{"compound": "Y8GaB32", "space_group": "Imm2", "system": "non-spin-polarized", "method": "r2SCAN", "average volume per atom [Å3/atom]": 10.3}
{"compound": "Ni2HfSi", "space_group": "Pnma", "method": "r2SCAN", "average volume per atom [Å3/atom]": 13.4}
{"compound": "PrPtSi", "space_group": "I4_1md", "method": "r2SCAN", "average volume per atom [Å3/atom]": 21.7}
{"compound": "Y5Ge2Sb2", "space_group": "Cmce", "method": "r²SCAN+rVV10", "average volume per atom [Å3/atom]": 26.2}
{"compound": "Ag40AlSb7S32", "space_group": "Cm", "method": "r²SCANh", "average volume per atom [Å3/atom]": 21.4}
{"compound": "La10Se19", "space_group": "P4_2/n", "method": "r²SCAN+rVV10", "average volume per atom [Å3/atom]": 26.4}
{"compound": "Nd3Ru2Ga3", "space_group": "Cmcm", "method": "r2SCAN", "average volume per atom [Å3/atom]": 21.5}
{"compound": "YTiGe", "space_group": "I4/mmm", "system": "non-spin-polarized", "method": "r²SCAN+rVV10", "average volume per atom [Å3/atom]": 20.9, "measured": "YTiGe (I4/mmm): volume = 20.85 Å³/atom (diffraction)"}
{"compound": "LaMgGa", "space_group": "P-62m", "method": "HSEsol", "average volume per atom [Å3/atom]": 25.0, "measured": "volume = 25.56 Å³/atom (diffraction)"}
{"compound": "CON2S2", "space_group": "P2_12_12_1", "method": "r²SCAN+rVV10", "average volume per atom [Å3/atom]": 17.2}
{"compound": "HfSe2S", "space_group": "P2_1/m", "method": "HSEsol", "average volume per atom [Å3/atom]": 22.2}
{"compound": "MgZr6O12", "space_group": "R-3", "method": "r²SCAN+rVV10", "average volume per atom [Å3/atom]": 11.7}